Simulation summary

[r2SCAN] SmMnSb2 (P4/nmm) (remark: 4f moments left out; the magnetic order is undecided): max. atomic moment = 4.14 μB, μ0M = 0.00 T, spin polarization ratio at the Fermi energy (absolute value) = 0.00 %, energy of the lowest non-ferromagnetic order relative to the ferromagnetic state = -3 meV per magnetic atom
[r2SCAN] Mn2AuTe6 (Pnnm) (remark: the magnetic order is undecided): max. atomic moment = 4.28 μB, μ0M = 0.40 T, spin polarization ratio at the Fermi energy (absolute value) = 93 %, energy of the lowest non-ferromagnetic order relative to the ferromagnetic state = 2 meV per magnetic atom
[r2SCAN] 4H-strontium manganese trioxide (P6_3/mmc): max. atomic moment = 2.39 μB, μ0M = 0.00 T, energy of the lowest non-ferromagnetic order relative to the ferromagnetic state = -104 meV per magnetic atom; vs lab value: SrMnO3 (Pm-3m): ordered moment 2.6 μB (for Mn, 77 K, neutron diffraction)
[r2SCAN] U4CN3 (R-3m) (remark: the magnetic order is undecided): max. atomic moment = 1.55 μB, μ0M = 0.00 T, spin polarization ratio at the Fermi energy (absolute value) = 0.00 %, energy of the lowest non-ferromagnetic order relative to the ferromagnetic state = -4 meV per magnetic atom
[r2SCAN] Ag9Zr3O16 (P-4) (remark: the magnetic order is undecided): max. atomic moment = 0.33 μB, μ0M = 0.10 T, spin polarization ratio at the Fermi energy (absolute value) = 59 %, energy of the lowest non-ferromagnetic order relative to the ferromagnetic state = 1 meV per magnetic atom
[r2SCAN] V7Hg2 (I4/mmm): max. atomic moment = 1.86 μB, μ0M = 0.00 T, spin polarization ratio at the Fermi energy (absolute value) = 0.00 %, energy of the lowest non-ferromagnetic order relative to the ferromagnetic state = -55.5 meV per magnetic atom
[r2SCAN] Fe14Sn9Sb (Amm2) (remark: the magnetic order is undecided): max. atomic moment = 2.97 μB, μ0M = 1.04 T, spin polarization ratio at the Fermi energy (absolute value) = 34 %, energy of the lowest non-ferromagnetic order relative to the ferromagnetic state = 1 meV per magnetic atom
[r2SCAN] Sr2MgFeSi4O12 (I4) (remark: the magnetic order is undecided): max. atomic moment = 3.39 μB, μ0M = 0.17 T, energy of the lowest non-ferromagnetic order relative to the ferromagnetic state = 0.0 meV per magnetic atom
[r2SCAN] Li2Gd4Bi8O19 (C2): max. atomic moment = 6.86 μB, μ0M = 0.00 T, energy of the lowest non-ferromagnetic order relative to the ferromagnetic state = -2 meV per magnetic atom
[r2SCAN] Ba2La2FeCrTi2O12 (Pm) (remark: the magnetic order is undecided): max. atomic moment = 3.89 μB, μ0M = 0.09 T, energy of the lowest non-ferromagnetic order relative to the ferromagnetic state = -21 meV per magnetic atom
[r2SCAN] CaGd4Bi4O13 (C2/m) (remark: the magnetic order is undecided): max. atomic moment = 6.88 μB, μ0M = 0.20 T, energy of the lowest non-ferromagnetic order relative to the ferromagnetic state = -2 meV per magnetic atom
[r2SCAN] GdAg24Al7F48 (P-1) (remark: the magnetic order is undecided): max. atomic moment = 6.83 μB, μ0M = 0.08 T, energy of the lowest non-ferromagnetic order relative to the ferromagnetic state = 0.0 meV per magnetic atom